Calculated properties

SevenNet-0 (machine-learned potential) predicts that NbPO5 (niobium oxyphosphate) (#129) has a mean atomic volume of 12.7 Å^3/atom. In experiments on NbPO5 (P4/n), the volume is 11.97 Å³/atom (diffraction).

EAM (force field) predicts that Pd2PtCu (#123) (remark: without LO-TO splitting) has a highest optical phonon frequency at Γ of 225 cm⁻¹.

DFT-PBEsol gives RbK2LaBr6 (R3) a lowest Γ-point phonon frequency excluding acoustic modes (imaginary reported as negative) of 34.39 cm⁻¹, an average high-frequency dielectric constant of 2.728, a polarization-averaged long-wavelength refractive index of 1.652 and a n_e − n_o of -0.002.

TASK gives LiY2AuO2Te2 (P-4m2) an electron effective mass of 0.75 m0.

PET-MAD-S 1.6 (machine-learned potential) predicts that CaCd2PdPt (#63) has a heat of formation of -0.57 eV/atom.

DFT-PBEsol predicts that Rh4Ni (#87) (P = 5 GPa) has a lowest Γ-point phonon frequency excluding acoustic modes (imaginary reported as negative) of 168.2 cm⁻¹.

TASK predicts that YWN3 (#6) ((001) in-plane biaxial strain of +1.2%) has a calculated lowest direct bandgap of 1.584 eV.

MS2 predicts that B1 scandium monoselenide ((110) in-plane biaxial strain of -0.75%) has a D(E) averaged from about 0.2 eV below to about 0.2 eV above E_F of 0.574 states/eV per atom, an average electron speed at the Fermi level of 6.918 10⁵ m/s, a strain energy of 1.531 meV per atom and a direction-averaged in-plane stress σ_ip (positive for tension) of -1.205 GPa.

DFT-PBEsol gives ordered In0.4Al0.6N (#160) ((0001) in-plane biaxial strain of +2%) a calculated E_gap of 1.01 eV.

DFT-HSE06 gives NaPtPS2O2 (#46) a calculated E_gap of 3.25 eV.

PBEsol+DMFT predicts that BaRhCoAs2 (#22) has a max. long-lived d moment (PM state) of 0.354 μB, a largest instantaneous d-electron local moment of 1.480 μB and an effective mass enhancement of 1.322.

DFT-PBEsol predicts that Ti3InGa2 (#123) has a resistivity ρ at 300 K of 17.2 μΩ-cm.

optPBE-vdW predicts that BaRhPO6 (#149) has a total magnetic moment per atom of 0.22 μB per atom.

SOGGA predicts that Ga7AlN5As3 (#156) has a mean atomic volume of 14.9 Å^3/atom.

vdW-DF-C09 gives PtZn2 (#164) a lowest Γ-point phonon frequency excluding acoustic modes (imaginary reported as negative) of 67.97 cm⁻¹.

DFT-HSE06 gives In4N2PAs (I-4) (-1.5% biaxial strain in the (001) plane) a calculated lowest direct bandgap of 0.492 eV, a strain energy of 3.726 meV per atom and a direction-averaged in-plane stress σ_ip (positive for tension) of -1.940 GPa.